DFT results

crystal  space group  system  method  remark  result  measured
trigonal TaMoS<sub>4</sub>  P-3m1  neutral S<sub>Mo</sub> center, 36-atom cell  DFT-LDA  doubtful  DOS within ~0.4 eV of E<sub>F</sub> 0.432 states/eV per atom  -
trigonal stannic oxide (SnO<sub>2</sub>)  P3<sub>1</sub>21  -  r2SCAN meta-GGA  -  calculated E<sub>g</sub> 2.32 eV  SnO2 (P42/mnm): band gap 3.5 eV (approximate)
Ga<sub>2</sub>Cu  -  (110) surface slab, about 10 Å thick, with Pt for the outermost Ga  GGA-PBEsol  -  average distance from each atom to its closest neighbor 2.450 angstrom; z<sub>max</sub> − z<sub>min</sub> of the atomic positions 8.586 angstrom; d<sub>NN</sub> between a substituted site and the rest of the film 2.479 angstrom  -
Ag3Al  I4/mmm  (100) surface, 8.0 Å film  GGA-PBEsol  doubtful: the k-mesh, or the interpolation on it, may be too coarse  DOS within ~0.2 eV of E<sub>F</sub> 0.385 states/eV per atom  -
trigonal InGaSSe  P3m1  two-dimensional crystal, 2 layers  DFT-LDA  -  ionization energy 6.01 eV  -
trigonal MgCo<sub>6</sub>Si<sub>4</sub>Ge<sub>2</sub>  P3m1  -  DFT-LDA  doubtful: it includes the strain energy of another functional's geometry  mixing energy relative to MgCo<sub>6</sub>Ge<sub>6</sub> and MgCo<sub>6</sub>Si<sub>6</sub> in the P6/mmm structure 1.318 meV/atom  -
(100)-oriented tetragonal Ag<sub>2</sub>CoSn surface  P4/nmm  6.1 Å film  optB88-vdW  -  DOS within ~0.2 eV of E<sub>F</sub> 0.888 states/eV per atom  -
rhombohedral K<sub>4</sub>PtPd  R-3m  -  r2SCAN+rVV10+SOC  doubtful: it includes the strain energy of another functional's geometry  formation energy from the elements 0.14 eV atom⁻¹  -
trigonal H<sub>2</sub>ZnO<sub>2</sub>  P-3m1  two-dimensional crystal, 1 layer  HSE06@PBE  -  calculated E<sub>g</sub> 4.20 eV  -
orthorhombic MgZn<sub>3</sub>O<sub>4</sub>  Amm2  Ga<sub>Zn</sub> center (site 2 of 2), 1 in 12  GGA-PBE  -  cell parameter a 3.299 angstrom; unit cell dimension b 7.964 angstrom; unit-cell parameter c 7.909 angstrom; mean dopant–neighbour distance over the 4 closest atoms 1.910 angstrom; relative change in volume per atom 0.694 %  -
trigonal TiCoGe  P31m  -  revTPSS  doubtful: it includes the strain energy of another functional's geometry  formation energy from the elements -0.68 eV atom⁻¹  -
(11-20)-oriented beta-sodium disulfide surface  P6<sub>3</sub>/mmc  9.0 Å film  HSE06@PBE  -  calculated smallest direct gap 2.438 eV  -
trigonal titanium(IV) sulfide (TiS<sub>2</sub>)  P-3m1  -  PBE+D3(BJ)  -  cell parameter a 3.355 angstrom; unit-cell parameter c 5.503 angstrom; density ρ 3.467 g/cm³; average distance from each atom to its closest neighbor 2.408 angstrom; average distance from Ti to its 6 nearest neighbors 2.408 angstrom  a = 3.4 Å (powder X-ray diffraction), density 3.27 g/cm³ (C6)
trigonal Zn<sub>6</sub>P<sub>3</sub>I<sub>2</sub>Br  P31m  -  GGA-PBEsol  -  mean atomic volume 24.6 Å³ per atom  -
rhombohedral Co<sub>3</sub>PtPd<sub>8</sub>Ni<sub>4</sub>  R3m  -  EAM (force field)  doubtful: the cell and its end members may not have kept one structure  mixing energy relative to CoPd<sub>2</sub>Ni and PtPd<sub>2</sub>Ni in the R3m structure -1.441 meV/atom  -
β-AlNi  -  -  GGA-PBE  -  cell parameter a 2.893 angstrom; density ρ 5.876 g/cm³; average distance from each atom to its closest neighbor 2.505 angstrom; minimum atomic pair distance r<sub>min</sub> 2.505 angstrom  a = 2.882 Å (B2), density 5.86 g/cm³